First-principles data

formula	symmetry	functional	volume [Å³ per atom]	lab value
SbTeI	R-3	HSE06+D3	37.9	SbTeI (C2/m): volume = 34.63 Å³/atom (diffraction)